{"compound": "orthorhombic O4PbSi", "space_group": "Cmmm", "method": "DFT-PBEsol", "V/N [Å3/atom]": 11}
{"compound": "YLuSe2F2", "space_group": "R-3m", "system": "-1.6% biaxial strain in the (0001) plane", "method": "DFT-PBE", "remark": "without LO-TO splitting", "highest optical phonon frequency at Γ [cm^-1]": 423}
{"compound": "tetragonal PbS2Sn", "space_group": "P4/mmm", "method": "DFT (r2SCAN)", "V/N [Å3/atom]": 26}
{"compound": "Sr2OS", "space_group": "R-3m", "method": "DFT-PBE", "average electron effective mass [m_e]": 0.47}
{"compound": "SbBN2", "space_group": "P3m1", "system": "at 4 GPa", "method": "DFT-PBE", "V/N [Å3/atom]": 11}
{"compound": "trigonal Mo2S2SeTe", "space_group": "P3m1", "system": "-2% biaxial strain in the (0001) plane", "method": "DFT (LDA)", "ΔE vs. the undeformed cell [meV atom⁻¹]": 12.40, "average in-plane stress (σxx + σyy)/2 (tensile > 0) [GPa]": -5.270}
{"compound": "MgZnO2", "space_group": "R-3m", "system": "+2.4% uniaxial strain along [0001], other dimensions held", "experiment": "MgZnO2 (alloy, P63mc): band gap 4.5 eV (film)", "method": "DFT-PBEsol", "calculated lowest direct bandgap [eV]": 2.446}
{"compound": "tetragonal AgHf2Sb3", "space_group": "P-4m2", "method": "DFT-PBE", "E_form [eV/atom]": -0.3}
{"compound": "orthorhombic NbSe8W3", "space_group": "Pmm2", "system": "-3% biaxial strain in the (010) plane", "method": "DFT (LDA)", "remark": "doubtful", "density of states within about 0.4 eV of the Fermi energy [states/eV per atom]": 0.303}
{"compound": "orthorhombic AuMn2NiO4", "space_group": "Pmmm", "method": "LDA (VWN)", "magnetization M [Bohr magnetons per atom]": 1.1}
{"compound": "PtCu", "space_group": "P4/mmm", "system": "at 12 GPa", "method": "MEAM (force field)", "lowest zone-centre optic mode frequency (negative when imaginary) [cm^-1]": 178.3}
{"compound": "cubic O2Zr", "space_group": "Fm-3m", "experiment": "band gap 5.8 eV (cubic fluorite, indirect)", "method": "HSE06@PBE", "calculated bandgap [eV]": 5.3}
{"compound": "orthorhombic MoSe8W3", "space_group": "Pmm2", "system": "at 3 GPa", "method": "PBE+D3(BJ)", "longest Se bond length in the first coordination shell [Å]": 2.525, "ΔV/V [%]": -4.700}
{"compound": "trigonal C2NbSi", "space_group": "P3m1", "method": "DFT-PBE", "compression modulus [GPa]": 194}
{"compound": "fcc Ag", "experiment": "bulk modulus 105 GPa (adiabatic)", "method": "DFT-PBEsol", "compression modulus [GPa]": 119}
{"compound": "trigonal AsIn3P2", "space_group": "P3m1", "method": "GFN1-xTB (tight binding)", "Voigt–Reuss–Hill shear modulus [GPa]": 20.97, "Hill-averaged Young's modulus [GPa]": 56.57, "elastic stiffness coefficient c11 [GPa]": 94.74, "elastic stiffness coefficient c12 [GPa]": 48.39, "elastic stiffness coefficient c13 [GPa]": 43.25, "elastic stiffness coefficient c33 [GPa]": 101.5}